DFT (PBEsol) predicts that the Ca3Mg4La (110) surface [P4/mmm] (film thickness 5.5 Å) (remark: doubtful) has a density of states within about 0.2 eV of the Fermi level of 0.985 states/eV per atom. r2SCAN meta-GGA predicts that a neutral Ge interstitial in SnGe3Si6 [I-4m2] (30-atom supercell) has a largest shift of a host atom of 0.104 Å. r2SCAN meta-GGA predicts that the RbNa2TaSe4 (100) surface [I-42m] (film thickness 7.5 Å) has a calculated band gap of 2.56 eV. PET-MAD-S 1.6 (machine-learned potential) gives a neutral Na vacancy in NaPoSe2 [I41/amd] (32-atom cell, chemical potentials of the pure elements) a formation energy of 2.49 eV. r2SCAN meta-GGA gives the RuCo3 (10-10) surface [P-3m1] (film thickness 4.4 Å) a surface energy of 2.32 J/m². HSE06 hybrid DFT gives BaBrI [P-62m] a calculated band gap of 4.44 eV. Measurements on BaBrI (Pnma) find an optical gap of 5.35 eV (exciton peak in VUV luminescence excitation spectrum). HSE06+D3(BJ) predicts that a 2D form of In2Ga2Se5Te [Cm] (1 monolayer) has a calculated smallest direct gap of 1.208 eV. HSE06 hybrid DFT gives Sb at the Ge position (site 2 of 4) in SnGe2Se2Te [P3m1] (1/12 substitution) a calculated widest gap near the Fermi level of 0.305 eV and a calculated gap between filled and empty levels of 0.000 eV. optB88-vdW gives the CaRhGa3 (100) surface [I4mm] (film thickness 8.4 Å) a calculated band gap of 0.00 eV. PET-OMAD-S (machine-learned potential) gives KCN [Pmmn] a volume of 22.1 Å³ per atom. r2SCAN meta-GGA gives the Ti2Al (10-10) surface [P63/mmc] (film thickness 7.8 Å) a density of states within about 0.2 eV of the Fermi level of 1.472 states/eV per atom. SCAN0 predicts that Ag2HgSnSe4 [Pmn21] (remark: doubtful) has a calculated widest gap near the Fermi level of 1.036 eV and a calculated gap between filled and empty levels of 1.036 eV. PBEsol+D3 predicts that the Ag2S (001) surface [P212121] (film thickness 10.6 Å) has an electron affinity of 5.13 eV. Measurements on Ag2S (P21/c) find an electron affinity of 3.66 eV. r2SCAN+SOC predicts that Y8CP3S4 [R-3m] has a density of states within about 0.4 eV of the Fermi level of 0.263 states/eV per atom. r2SCAN meta-GGA predicts that the Ba2Bi (100) surface [I4/mmm] (film thickness 10.4 Å) has a density of states within about 0.2 eV of the Fermi level of 0.566 states/eV per atom. r2SCAN meta-GGA gives Si at the In position (site 1 of 8) in In2PAs [Cm] (1/16 substitution) a lattice constant a of 13.97 Å, a lattice constant b of 4.264 Å, a lattice constant c of 14.61 Å, a mean distance from the doped site to its 4 nearest neighbours of 2.384 Å and a change in volume per atom of -1.088 %.